DFT results

With DFT-PBE, we obtain for CaMg2Bi2 [P-3m1] (+1% biaxial strain in the (0001) plane, other dimensions held) a hole mass (harmonic mean over directions) of 0.086 m_e. In experiments on unstrained CaMg2Bi2 (P-3m1), the hole mass is 0.46 m_e (single crystal, density-of-states mass from room-temperature Seebeck and Hall data). Calculations on ordered InGa0.5Al0.5O3 [R3] ([0001] axis strained uniaxially by +2%) with revPBE yield a hole mass (harmonic mean over directions) of 1.642 m_e. Calculations on spinel CdY2Se4 with DFT-PBEsol yield a hole mass (harmonic mean over directions) of 0.314 m_e. With DFT-PBE, we obtain for ordered Sr0.5Ba0.5HfO3 [Fm-3m] (remark: doubtful) a hole mass (harmonic mean over directions) of 1.259 m_e. With rSCAN, we obtain for BaPO3 [P21/c] ([100] axis strained uniaxially by -1.5%) a hole mass (harmonic mean over directions) of 3.070 m_e. With PBE+D3(BJ), we obtain for GeSiC2 [P-6m2] (-1% uniaxial strain along [0001]) a hole mass (harmonic mean over directions) of 0.519 m_e. Calculations on Mg2GeO4 [Fd-3m] with MS2 yield a hole mass (harmonic mean over directions) of 0.880 m_e. Calculations on Pb2GaNbO6 [P4/mmm] with DFT-PBE yield a hole mass (harmonic mean over directions) of 0.473 m_e. With DFT-PBE, we obtain for ordered Ba1.5Sr0.5OBr2 [Cm] (remark: doubtful) a hole mass (harmonic mean over directions) of 2.622 m_e. Calculations on ordered MgSn0.5Si0.5O3 [R3] (+1.5% equibiaxial strain in (0001)) with DFT-PBE (remark: doubtful) yield a hole mass (harmonic mean over directions) of 2.414 m_e. With DFT (LDA), we obtain for Sc3GaAlN5 [R3m] a hole mass (harmonic mean over directions) of 0.653 m_e. Calculations on Mg2Cd4Se3Te3 [P3m1] with DFT-PBEsol yield a hole mass (harmonic mean over directions) of 0.235 m_e. With DFT-PBEsol, we obtain for GeSi2O6 [C2] (uniaxially strained by +2% along [001], zero transverse strain) (remark: doubtful) a hole mass (harmonic mean over directions) of 3.743 m_e. With DFT-PBE, we obtain for a two-dimensional structure of PtSe2 (remark: doubtful) a hole mass (harmonic mean over directions) of 8.864 m_e. With DFT (LDA), we obtain for ordered GaP0.8As0.2 [R3m] a hole mass (harmonic mean over directions) of 0.197 m_e. Calculations on Li2NbTaO6 [R-3] with DFT-PBE yield a hole mass (harmonic mean over directions) of 1.780 m_e, a shear modulus (Hill average) of 98.57 GPa, a Young's modulus (Hill average) of 240.6 GPa, an elastic constant C11 of 264.7 GPa and an elastic constant C12 of 50.53 GPa. With r2SCAN+rVV10, we obtain for InB3N4 [C2/m] (remark: doubtful) a hole mass (harmonic mean over directions) of 1.097 m_e. With DFT-PBE, we obtain for TiGeN2O [Cc] (+2.25% [001]/[100] shear strain) a hole mass (harmonic mean over directions) of 1.972 m_e, an energy relative to the unstrained cell of 0.606 meV/atom and a shear stress of 0.548 GPa. With rev-vdW-DF2, we obtain for B12GeC2 [Cm] (remark: doubtful) a hole mass (harmonic mean over directions) of 0.710 m_e. With DFT-PBEsol, we obtain for Al3BN4 [Cm] a hole mass (harmonic mean over directions) of 0.782 m_e. Calculations on HfSnTe4 [I-4] (+1.2% equibiaxial strain in (001)) with DFT-PBEsol (remark: doubtful: the gap is so narrow that the bands may be inverted) yield a hole mass (harmonic mean over directions) of 0.499 m_e. Calculations on GaAl2PAs2 [P3m1] (uniaxially strained by +1.5% along [0001], zero transverse strain) with DFT (LDA) yield a hole mass (harmonic mean over directions) of 0.153 m_e. With DFT-PBEsol, we obtain for a two-dimensional structure of MnI2 (εxx = +2%, other strain components zero, x ∥ shortest lattice vector) (remark: doubtful) a hole mass (harmonic mean over directions) of 0.600 m_e. With DFT-PBEsol, we obtain for ordered Hf0.25Zr0.5Ti0.25O2 [Cmm2] ((001) in-plane biaxial strain of -4.5%, no out-of-plane cell relaxation) a hole mass (harmonic mean over directions) of 1.857 m_e, an energy relative to the unstrained cell of 80.48 meV/atom and a mean in-plane stress, positive in tension of -25.89 GPa. Calculations on Na2H2OSe [Pm] (at 8 GPa) with PBE+D3(BJ) yield a hole mass (harmonic mean over directions) of 0.731 m_e. With DFT-PBEsol, we obtain for ordered In1.5Ga0.5O3 [R3] (-1% equibiaxial strain in (0001)) (remark: doubtful) a hole mass (harmonic mean over directions) of 1.550 m_e. With DFT-PBE, we obtain for SnSi3O8 [P3] (at 1.5 GPa) a hole mass (harmonic mean over directions) of 2.149 m_e. With DFT-PBE, we obtain for ordered CdS0.75Se0.25 [P3m1] ((0001) in-plane biaxial strain of -1.5%, no out-of-plane cell relaxation) a hole mass (harmonic mean over directions) of 0.318 m_e, an energy relative to the unstrained cell of 5.373 meV/atom and a mean in-plane stress, positive in tension of -1.874 GPa. With DFT-r2SCAN, we obtain for cubic Sr2NiWO6 (remark: doubtful) a hole mass (harmonic mean over directions) of 0.684 m_e. Calculations on ordered In0.25Sc0.5Al0.25N [P3m1] with DFT-PBE yield a hole mass (harmonic mean over directions) of 0.833 m_e. Calculations on MgCdSe2 [R3m] (at 4.5 GPa) with GLLB-SC yield a hole mass (harmonic mean over directions) of 0.415 m_e. With rVV10, we obtain for ordered Sn0.25Ge0.75Te0.25Se0.75 [Pm] (+2.4% equibiaxial strain in (001)) a hole mass (harmonic mean over directions) of 0.504 m_e.